DFT results

We ran DFT (PBEsol) on Mg on the Al site (Mg_Al) (site 1 of 2) in trigonal Al2InAs3 (P3m1, #156) (under -1% of biaxial strain in the (0001) plane ({111} on the underlying cubic axes), 1 in 8) and found that its length of lattice vector a is 4.069 angstrom, its length of lattice vector c is 10.23 angstrom, its avg. dopant–NN distance (4 neighbors) is 2.548 angstrom and its ΔV/V (per-atom volumes) is 1.136 %.
We ran DFT (PBE) on In substituting for Cd in K2CdSiSe4 (I-4) (1 in 4) and found that its length of lattice vector a is 7.544 angstrom, its length of lattice vector c is 8.953 angstrom, its avg. dopant–NN distance (4 neighbors) is 2.840 angstrom and its ΔV/V (per-atom volumes) is 2.150 %.
When Ge on the Al site (Ge_Al) in WZ AlAs (1 in 18) is calculated with DFT (PBEsol), the length of lattice vector a is 4.023 angstrom, the length of lattice vector c is 6.567 angstrom, the avg. dopant–NN distance (4 neighbors) is 2.517 angstrom and the ΔV/V (per-atom volumes) is 0.416 %.
When 1T-HfSe2 is calculated with PBE+D3(BJ), the length of lattice vector a is 3.713 angstrom, the length of lattice vector c is 6.081 angstrom, the crystallographic density Dx is 7.696 g cm⁻³, the mean nearest-neighbour distance is 2.666 angstrom and the mean Se–neighbor distance (3 nearest neighbors) is 2.666 angstrom. As measured, HfSe2 (P-3m1) has a = 3.75, c = 6.16 Å (X-ray diffraction) and a density of 7.46 g/cm³.
We ran DFT (PBE) on Zn substituting for Hg in MgHgS2 (P-4m2) (1 in 8) and found that its length of lattice vector a is 4.129 angstrom, its length of lattice vector c is 5.729 angstrom, its avg. dopant–NN distance (4 neighbors) is 2.382 angstrom and its ΔV/V (per-atom volumes) is -1.795 %.
We ran DFT (PBEsol) on trigonal ordered HgS0.5Te0.5 (P3m1, #156) and found that its length of lattice vector a is 4.380 angstrom and its length of lattice vector c is 7.214 angstrom.
We ran PBE+D3(BJ) on Bi substituting for Te (site 2 of 2) in In4Te2SeS (P3m1) (under -3% of biaxial strain in the (0001) plane, 12.5% Bi) and found that its length of lattice vector a is 4.024 angstrom, its length of lattice vector c is 17.42 angstrom, its avg. dopant–NN distance (3 neighbors) is 2.925 angstrom and its ΔV/V (per-atom volumes) is 0.703 %.
When rhombohedral NiCoO3 (R-3, #148) is calculated with DFT (PBEsol), the length of lattice vector a is 4.782 angstrom and the length of lattice vector c is 13.00 angstrom.
When tetragonal AlGaIrRu (P4mm, #99) is calculated with DFT (PBEsol), the length of lattice vector a is 2.991 angstrom, the length of lattice vector c is 5.999 angstrom, the crystallographic density Dx is 12.06 g cm⁻³, the mean nearest-neighbour distance is 2.575 angstrom and the minimum atomic pair distance r_min is 2.559 angstrom.
When hexagonal NbGaC2 (P63mc, #186) is calculated with DFT (PBE), the length of lattice vector a is 3.434 angstrom, the length of lattice vector c is 10.87 angstrom, the crystallographic density Dx is 5.583 g cm⁻³, the mean nearest-neighbour distance is 2.028 angstrom and the minimum atomic pair distance r_min is 1.973 angstrom.
When tetragonal Zn6K2O7 (P42/mnm, #136) is calculated with r2SCAN meta-GGA, the length of lattice vector a is 10.85 angstrom, the length of lattice vector c is 3.326 angstrom, the crystallographic density Dx is 4.944 g cm⁻³, the mean nearest-neighbour distance is 2.039 angstrom and the minimum atomic pair distance r_min is 1.867 angstrom.
We ran DFT (PBEsol) on hexagonal CuScSi (P-62m, #189) and found that its length of lattice vector a is 6.319 angstrom, its length of lattice vector c is 3.905 angstrom, its crystallographic density Dx is 5.039 g cm⁻³, its mean nearest-neighbour distance is 2.537 angstrom and its mean Cu–neighbor distance (12 nearest neighbors) is 2.758 angstrom. In experiments on CuScSi (P-62m), a = 6.426, c = 3.922 Å (Fe2P type, X-ray powder diffraction) and the density is 4.85 g/cm³ (Fe2P type, X-ray density, X-ray powder diffraction).
We ran DFT (PBEsol) on rhombohedral ordered Cd0.5Hg0.5S0.5Te0.5 (R3m, #160) and found that its length of lattice vector a is 4.364 angstrom and its length of lattice vector c is 21.48 angstrom.
When trigonal ordered HfSe1.2Te0.8 (P3m1, #156) is calculated with PBE+D3(BJ), the length of lattice vector a is 3.770 angstrom and the length of lattice vector c is 31.60 angstrom.
We ran r2SCAN meta-GGA on tetragonal HfTiCN (P4mm, #99) and found that its length of lattice vector a is 3.150 angstrom and its length of lattice vector c is 8.885 angstrom.
When Zn on the Al site (Zn_Al) (3-fold site) in trigonal AlGa2N2P (P3m1, #156) (1 in 6) is calculated with DFT (PBEsol), the length of lattice vector a is 3.341 angstrom, the length of lattice vector c is 16.93 angstrom, the avg. dopant–NN distance (3 neighbors) is 2.130 angstrom and the ΔV/V (per-atom volumes) is -0.162 %.
We ran DFT (PBEsol) on P on the C site (P_C) (next to 6 Ta) in trigonal NbTaCN (P3m1, #156) (1 in 8) and found that its length of lattice vector a is 3.144 angstrom, its length of lattice vector c is 10.55 angstrom, its avg. dopant–NN distance (6 neighbors) is 2.356 angstrom and its ΔV/V (per-atom volumes) is 3.054 %.
We ran r2SCAN meta-GGA on orthorhombic ordered Sr0.5Ca0.5CO3 (Pmc21, #26) and found that its length of lattice vector a is 5.263 angstrom, its unit-cell edge length b is 6.407 angstrom, its length of lattice vector c is 7.342 angstrom, its crystallographic density Dx is 3.323 g cm⁻³, its mean nearest-neighbour distance is 1.524 angstrom and its mean Ca–neighbor distance (7 nearest neighbors) is 2.419 angstrom. Experimentally, it has a = 5.214, b = 6.43, c = 7.301 Å (diffraction, on the paper's own axes).
When FeB-type HfSi is calculated with DFT (PBEsol), the length of lattice vector a is 6.840 angstrom, the unit-cell edge length b is 3.766 angstrom, the length of lattice vector c is 5.210 angstrom, the crystallographic density Dx is 10.22 g cm⁻³, the mean nearest-neighbour distance is 2.573 angstrom and the minimum atomic pair distance r_min is 2.456 angstrom. In the lab, it shows a = 6.889, b = 3.772, c = 5.223 Å (diffraction, on the paper's own axes) and a density of 10.27 g/cm³ (FeB type).
When a substitutional Sb impurity (Sb_Se) in t-Se (1 in 27) is calculated with r2SCAN+D3(BJ), the length of lattice vector a is 4.260 angstrom, the length of lattice vector c is 5.075 angstrom, the avg. dopant–NN distance (2 neighbors) is 2.627 angstrom and the ΔV/V (per-atom volumes) is -1.775 %.
We ran DFT (PBEsol) on Al on the Co site (Al_Co) (next to 6 Co, 1 Ge and 6 Si) in rhombohedral ordered CoGe0.25Si0.75 (R3, #146) (1 in 16) and found that its length of lattice vector a is 6.306 angstrom, its length of lattice vector c is 7.813 angstrom, its avg. dopant–NN distance (13 neighbors) is 2.595 angstrom and its ΔV/V (per-atom volumes) is 2.179 %.
When Si substituting for Ga in Ni2GaAl (P4/mmm) (25% Si) is calculated with DFT (PBE), the length of lattice vector a is 4.015 angstrom, the length of lattice vector c is 3.005 angstrom, the avg. dopant–NN distance (8 neighbors) is 2.397 angstrom and the ΔV/V (per-atom volumes) is -1.162 %.
When Cu on the Zn site (Cu_Zn) (site 1 of 2) in monoclinic ordered Mg0.25Cd0.25Zn0.5O (Pm, #6) (12.5% Cu) is calculated with DFT (PBE), the length of lattice vector a is 5.419 angstrom, the unit-cell edge length b is 3.365 angstrom, the length of lattice vector c is 5.877 angstrom, the avg. dopant–NN distance (4 neighbors) is 2.048 angstrom and the ΔV/V (per-atom volumes) is -0.133 %.
When CuInTe2 (I-42d) is calculated with DFT (PBE), the length of lattice vector a is 6.302 angstrom and the length of lattice vector c is 12.62 angstrom. Experimentally, it has a = 6.179, c = 12.36 Å.
We ran DFT (PBEsol) on Se on the B site (Se_B) in orthorhombic BC2N (Pmm2, #25) (1 in 8) and found that its length of lattice vector a is 2.562 angstrom, its unit-cell edge length b is 2.630 angstrom, its length of lattice vector c is 3.783 angstrom, its avg. dopant–NN distance (4 neighbors) is 1.966 angstrom and its ΔV/V (per-atom volumes) is 9.127 %.
When tetragonal ordered W0.25Mo0.75GeSi (P4mm, #99) is calculated with r2SCAN meta-GGA, the length of lattice vector a is 4.616 angstrom and the length of lattice vector c is 8.011 angstrom.
We ran DFT (PBEsol) on TiMoAl4 (Amm2) (under -1% of biaxial strain in the (010) plane (on the ordered crystal's own axes)) and found that its length of lattice vector a is 3.913 angstrom, its unit-cell edge length b is 3.891 angstrom and its length of lattice vector c is 11.88 angstrom.
When cubic Si (Ia-3, #206) is calculated with DFT (PBEsol), the length of lattice vector a is 6.611 angstrom, the crystallographic density Dx is 2.583 g cm⁻³, the mean nearest-neighbour distance is 2.343 angstrom and the mean Si–neighbor distance (4 nearest neighbors) is 2.367 angstrom. In experiments on it, a = 6.628 Å (polycrystal, X-ray diffraction) and the density is 2.559 g/cm³ (Si-III (gamma), cubic, metastable, after pressure release).
When Tl on the Pb site (Tl_Pb) (next to 6 Te) in trigonal MgPb2SeTe2 (P3m1, #156) (1 in 8) is calculated with DFT (PBEsol), the length of lattice vector a is 4.308 angstrom, the length of lattice vector c is 10.80 angstrom, the avg. dopant–NN distance (6 neighbors) is 3.207 angstrom and the ΔV/V (per-atom volumes) is -0.515 %.
When Ge on the As site (Ge_As) in tetragonal AlZr2AsTe2 (P-4m2, #115) (25% Ge) is calculated with PBE+D3(BJ), the length of lattice vector a is 3.825 angstrom, the length of lattice vector c is 8.652 angstrom, the avg. dopant–NN distance (8 neighbors) is 2.782 angstrom and the ΔV/V (per-atom volumes) is -0.048 %.
We ran r2SCAN meta-GGA on Sb on the S site (Sb_S) (next to 2 Cd and 2 Hg) in orthorhombic ordered Cd0.75Hg0.25S0.5Se0.5 (Pmm2, #25) (1 in 8) and found that its length of lattice vector a is 4.300 angstrom, its unit-cell edge length b is 4.244 angstrom, its length of lattice vector c is 12.20 angstrom, its avg. dopant–NN distance (4 neighbors) is 2.732 angstrom and its ΔV/V (per-atom volumes) is 1.892 %.
When Ge on the P site (Ge_P) in tetragonal ordered In0.5Al0.5P (P-4m2, #115) (12.5% Ge) is calculated with DFT (PBE), the length of lattice vector a is 4.048 angstrom, the length of lattice vector c is 5.823 angstrom, the avg. dopant–NN distance (4 neighbors) is 2.546 angstrom and the ΔV/V (per-atom volumes) is 1.918 %.